Simulation summary

According to r²SCAN, Ba2IrO6Pb in No. 12 has a mass per unit volume of 8.03 g/cm³, an energy relative to competing phases of 32 meV/atom and a cohesive energy (E_coh) of 4.98 eV atom⁻¹.

According to r²SCAN, NiPdH in P4/mmm has a mass per unit volume of 9.73 g/cm³, an energy relative to competing phases of 136 meV/atom, a cohesive energy (E_coh) of 3.63 eV atom⁻¹ and a DOS(EF) of 0.70 per eV per atom.

According to HSE06, Mn2S3SeSn in No. 38 has a calculated minimum direct band gap of 1.61 eV and a mass per unit volume of 4.55 g/cm³.

At the r²SCAN level, Lu6Ni2Sn in No. 71 shows a total magnetic moment per atom of 0.00 μB per atom.

According to GGA-PBE, Cs2TlBi in Fm-3m has a formation enthalpy of -0.13 eV atom⁻¹.

At the r²SCAN level, CrLi3MnP2 in No. 25 shows a cell volume per atom of 14.4 Å³/atom.

In the lab, LaZn13 (Fm-3c) shows a formation enthalpy of -277.2 kJ/mol (powder, 298 K, solution calorimetry in liquid tin). According to r2SCAN+rVV10, LaZn13 in No. 226 has a formation enthalpy of -0.25 eV atom⁻¹.

At the HSE06 level, CdO5SbTl3 in No. 12 shows a calculated energy gap of 2.05 eV.

According to GGA-PBE, Bi2Br3F3 in P1 (no spin) has a calculated minimum direct band gap of 2.74 eV.

According to r2SCAN+U, betaII-CoLi2O4Si has a maximum atomic magnetic moment μ_max of 2.51 μB, a μ0M of 0.00 T and an energy by which FM order is favored over the best competing order of -5 meV per magnetic atom.

At the PBEsol+DMFT at 600 K level, CCr2Ge MAX phase (kelvin: 600) shows a proportion of states on the magnetic ions at the poorer edge of the DMFT band gap, defined as 0 if the gap is absent or set by a broad band of 0.0 %.

According to HSE06, KPbSb in P63mc has a calculated minimum direct band gap of 0.82 eV.